First-principles data

r2SCAN meta-GGA run on HfGeSi₂O₈ in No. 71 (remark: doubtful) finished: mean lattice thermal conductivity at 300 K = 8.720 W/(m K), mean lattice thermal conductivity at 300 K with a single isotope of each element = 8.803 W/(m K)
GGA-PBEsol run on Cu₃La in No. 166 finished: bulk modulus = 86 GPa
GGA-PBEsol run on CdCsClBr₂ in No. 11 finished: lowest optical phonon at the zone centre (negative if imaginary) = 33.70 cm⁻¹, mean electronic relative permittivity = 3.392, long-wavelength refractive index (mean over directions) = 1.842
rev-vdW-DF2 run on Mg4Au4GaSn3 in P-43m, on the lattice of Mg4Au4Al3Ga finished: density of states within about 0.4 eV of the Fermi level = 0.316 states/eV per atom
GAM run on AgAlO2 in P63/mmc, +1.5% biaxial strain in the (11-20) plane finished: static dielectric constant = 11.5
HSE06 hybrid DFT run on Ga2B2P3Sb in R3m, on the lattice of Al2B2P3Sb finished: computed smallest direct gap = 1.292 eV
HSE06 hybrid DFT run on ZnSr₂Si in No. 38 finished: transverse speed of sound in a polycrystal = 2.504 km/s, elastic Debye temperature = 264.6 K
HSE06 hybrid DFT run on Sc2GaN3 in Immm, +2.4% biaxial strain in the (001) plane finished: computed band gap = 1.99 eV
HSE06 hybrid DFT run on BaPt in R-3m finished: computed band gap = 0.00 eV
r2SCAN meta-GGA run on WBaS₄ in No. 141 finished: hole mass (harmonic mean over directions) = 2.403 m_e
PET-OMat-S (machine-learned potential) run on AlGa₂Mn₃ in No. 65 finished: volume = 13.3 Å³ per atom
TASK run on Mg2SSe in R-3m, -0.5% biaxial strain in the (0001) plane finished: computed band gap = 4.26 eV
MS-PBEl run on CaSiN2 in Cmce finished: formation energy = -1.13 eV per atom
GGA-PBEsol run on ScIn2AlN4 in Amm2 finished: mean electron effective mass = 0.19 electron masses
r2SCAN meta-GGA run on V8Au in I4/mmm finished: lowest optical phonon at the zone centre (negative if imaginary) = 117.1 cm⁻¹
rVV10 run on Hf₃SeS₅ in No. 146 (remark: without LO-TO splitting) finished: highest zone-center phonon frequency = 312 cm⁻¹
r2SCAN meta-GGA run on NaInS2 in I-42d (remark: without LO-TO splitting) finished: highest zone-center phonon frequency = 334 cm⁻¹ [expt.: NaInS2 (rhombohedral layered, R-3m): highest zone-centre phonon 293 cm⁻¹ (film, 300 K, Raman)]
LDA+SOC run on BeK₂Rb₂As₂ in No. 166 finished: volume = 33.4 Å³ per atom
r2SCAN meta-GGA run on GaScCdSe₂Te₂ in No. 5 finished: density = 4.736 g/cm³, mean distance to the nearest neighbour = 2.540 Å, lattice constant a = 8.737 Å, lattice constant b = 11.43 Å, lattice constant c = 6.210 Å, β of the conventional cell = 133.6 °
MACE-MPA-0 (machine-learned potential) run on Ni₃FeS₄ in No. 215 finished: lowest optical phonon at the zone centre (negative if imaginary) = 79.64 cm⁻¹
Stillinger-Weber (force field) run on Zn₅S₂SeTe₂ in No. 8, +2% biaxial strain parallel to (001) finished: lowest optical phonon at the zone centre (negative if imaginary) = 77.40 cm⁻¹
GGA-PBEsol run on TaCo2Al2 in Fmmm finished: density of states within about 0.4 eV of the Fermi level = 0.785 states/eV per atom, spin polarisation near the Fermi level = -42.42 %, highest zone-centre vibration of the computed cell = 357.0 cm⁻¹, largest spin moment on one atom = 1.381 μB
mBEEF run on GaInSe₂ in No. 31 (remark: doubtful: it includes the strain energy of another functional's geometry) finished: formation energy = -0.44 eV per atom
PBEsol+D3(BJ) run on B₂PAs in No. 26, +2.4% biaxial strain parallel to (001) finished: volume = 12.8 Å³ per atom
SG4 run on TiHfS₂Se₂ in No. 164 finished: density of states within about 0.4 eV of the Fermi level = 0.356 states/eV per atom
PET-OMat-S (machine-learned potential) run on Zr₆CN₅ in No. 164 finished: elastic constant C44 = 154.0 GPa, Poisson's ratio (Hill average) = 0.257, longitudinal speed of sound in a polycrystal = 7.635 km/s, transverse speed of sound in a polycrystal = 4.367 km/s, elastic Debye temperature = 625.8 K
GGA-PBEsol run on CuNbHf in No. 129 finished: elastic constant C33 = 236.0 GPa, elastic constant C44 = 59.42 GPa, Drude plasma energy (along c) = 3.660 eV, resistivity times mean free path, ρλ (mean over directions) = 8.460 10⁻¹⁶ Ω m², resistivity times mean free path, ρλ (in the basal plane) = 6.670 10⁻¹⁶ Ω m², resistivity times mean free path, ρλ (along c) = 18.25 10⁻¹⁶ Ω m²
rVV10 run on HfSe₃ in No. 11, uniaxial strain ε = +0.75% along [010] (remark: doubtful: the smearing may have much effect on the result; without LO-TO splitting) finished: highest zone-center phonon frequency = 260 cm⁻¹ [expt.: unstrained HfSe3 (type B, P21/m): highest zone-centre phonon 296 cm⁻¹ (Ag diatomic stretching mode, Raman scattering)]
PET-OMat-S (machine-learned potential) run on CoCu₂SiS₄ in No. 7 (remark: not the ground state) finished: volume = 17.9 Å³ per atom [expt.: CoCu2SiS4 (I-42m): volume 17.87 Å³/atom (diffraction)]
r2SCAN meta-GGA run on Pd₂NbHf₃ in No. 99 finished: formation energy = -0.40 eV per atom
WC run on HfCu₂As₂ in No. 164 finished: density of states within about 0.2 eV of the Fermi level = 0.145 states/eV per atom
HSE06 hybrid DFT run on W5NbAl2 in P-4m2 finished: volume = 15.5 Å³ per atom